Computed values

MoSSe [P6$_{3}$mc], (0001) in-plane biaxial strain of +1.5% | PBE+D3(BJ) | calculated minimum vertical band gap: 1.443 eV
Ga3PAs2 [P3m1] | LDA | calculated minimum vertical band gap: 0.609 eV
BaCaHf$_{2}$O$_{6}$ [I$\bar{4}$2m] | r2SCANh | calculated minimum vertical band gap: 5.610 eV
Sc$_{3}$InAl$_{2}$N$_{6}$ [Cm] | r2SCAN+D3(BJ) | calculated minimum vertical band gap: 1.625 eV
P$_{2}$Se$_{5}$ (diphosphorus pentaselenide) [Fdd2], (100) in-plane biaxial strain of -1.2% | r²SCAN | calculated minimum vertical band gap: 0.738 eV
β-Si3N4 [P63/m], +2.4% biaxial strain in the (0001) plane, other dimensions held | HSE06@PBE | calculated minimum vertical band gap: 5.891 eV; vs experimental value: unstrained Si3N4 (cubic spinel, Fd-3m): band gap = 4.8 eV (powder, soft X-ray absorption and emission spectroscopy)
HfGeO$_{4}$ (hafnium germanate) [P$\bar{4}$m2] | GW (G0W0 from LDA) | calculated minimum vertical band gap: 2.097 eV
sulvanite-type copper vanadium selenide | RPBE | calculated minimum vertical band gap: 1.243 eV
SnPt2S6 [P-3m1] | GLLB-SC | calculated minimum vertical band gap: 1.362 eV
SnMgSSe [Pmm2] | TASK (remark: doubtful: the gap is so narrow that the bands may be crossed or inverted) | calculated minimum vertical band gap: 0.463 eV
GeZrO$_{4}$ [R$\bar{3}$m] | r²SCAN | calculated minimum vertical band gap: 2.568 eV
KPb$_{2}$PCl$_{2}$ [P$\bar{6}$m2], 2 GPa | PBE+D3(BJ) | calculated minimum vertical band gap: 0.776 eV
CdSiMoO6 [P312], +3.6% uniaxial strain along [1-100] | GGA-PBE | calculated minimum vertical band gap: 2.027 eV
Zn$_{2}$Ta$_{2}$O$_{7}$ [Fd$\bar{3}$m], constrained to the Cd$_{2}$Ta$_{2}$O$_{7}$ lattice | RPBE | calculated minimum vertical band gap: 2.199 eV
In3BP4 [P-43m] | GGA-PBEsol | calculated minimum vertical band gap: 0.953 eV
Ta$_{2}$Mo$_{2}$O$_{11}$ [R$\bar{3}$m] | r2SCAN+D3(BJ)-ATM | calculated minimum vertical band gap: 3.057 eV